First-principles data

Calculations on Bi1 Ge1 Pd6 (#166) (+3% biaxial (0001) strain at constant perpendicular cell length) with r2SCAN meta-GGA yield a DOS within ~0.2 eV of E_F of 0.560 states/eV per atom, an E(ε) − E(0) of 26.16 meV per atom and a mean in-plane stress σ_∥ (positive = tensile) of 8.055 GPa.
Calculations on Hf3 N5 Zr2 (#166) with PET-OMAD-S (machine-learned potential) yield an E_form of -2.0 eV atom⁻¹.
Calculations on Bi1 O10 Ta1 V2 (#6) with DFT (PBE) yield an avg. NN distance at the Bi site (6 neighbors) of 2.123 Å.
With r2SCAN meta-GGA, we obtain for elpasolite CLLC (shear strain of +2.25% between the [001] and [110] directions) an E(ε) − E(0) of 0.553 meV per atom and a shear stress σ_s of 0.255 GPa.
With DFT (PBE), we obtain for W4Mo (Fmmm) (-1.5% biaxial strain in the (100) plane, other dimensions held) a calculated band gap of 0.0 eV.
With HSE06@PBE, we obtain for Cd1 Mg2 O4 Zn1 (#156) (biaxially strained by -2% in the (11-20) plane) a calculated band gap of 2.4 eV.
With DFT-LDA, we obtain for Se1 Te1 V1 (#164) (P-3m1 ordering, 10% unlike pairs) a mean atomic volume of 22 Å^3/atom.
Calculations on hexagonal boron nitride (shear strain of +3.6% between the [1-100] and [11-20] directions) with HSE06@PBE yield a calculated direct gap E_g,dir of 4.843 eV. Measurements on BN (hexagonal (layered), P63/mmc) find a smallest direct gap of 6.42 eV (film, 300 K, photocurrent excitation spectroscopy).
With SevenNet-l3i5 (machine-learned potential), we obtain for C4 Ge4 Pb1 Si7 (#156) a bulk modulus B of 79 GPa.
Calculations on Al1 N6 Sc4 Y1 (#5) with PET-OMAD-S (machine-learned potential) (remark: without LO-TO splitting) yield a maximum zone-center phonon frequency (no LO-TO splitting) of 662 cm^-1.
Calculations on Co6 Ge1 Si5 (#25) ([001] axis strained uniaxially by -0.75%) with DFT (PBEsol) yield a lattice constant a of 2.738 Å, a b-axis lattice constant of 3.415 Å, a c of 14.23 Å, a crystallographic density D_x of 7.072 g/cc, a mean NN distance of 2.334 Å and a minimum distance from Ge to its nearest neighbors of 2.357 Å.
Calculations on C1 N2 Nb2 V1 (#164) with DFT (PBE) yield a mean atomic volume of 10 Å^3/atom.